Simulation summary

| Formula | System | Functional | Result | measured |
|---|---|---|---|---|
| M'-type lutetium tantalate | uniaxial strain ε = +0.5% along [010] | r2SCAN | unit-cell parameter a 5.063 Å; length of lattice vector b 5.450 Å; unit-cell parameter c 5.245 Å; mass density 9.688 g/cm3; average distance from each atom to its closest neighbor 1.971 Å; shortest center-to-vertex distance in the Ta coordination polyhedron 1.875 Å | LuTaO4 (M'-type fergusonite, P2/a, P2/c): a = 5.237, b = 5.424, c = 5.058 Å (ceramic, P2/a setting, powder XRD, on the paper's own axes); unstrained LuTaO4 (phase not stated): density = 9.75 g/cm³ |
| CsCl-type TiRu | +2.4% biaxial strain parallel to (111) | PBE | unit-cell parameter a 3.109 Å; mass density 8.241 g/cm3; average distance from each atom to its closest neighbor 2.611 Å; shortest center-to-vertex distance in the Ru coordination polyhedron 2.611 Å; distance from ruthenium to the furthest atom in its first coordination sphere 2.719 Å; lattice strain Δd/d_0 of the (111) planes -2.139 % | unstrained TiRu (B2, Pm-3m): a = 3.07 Å |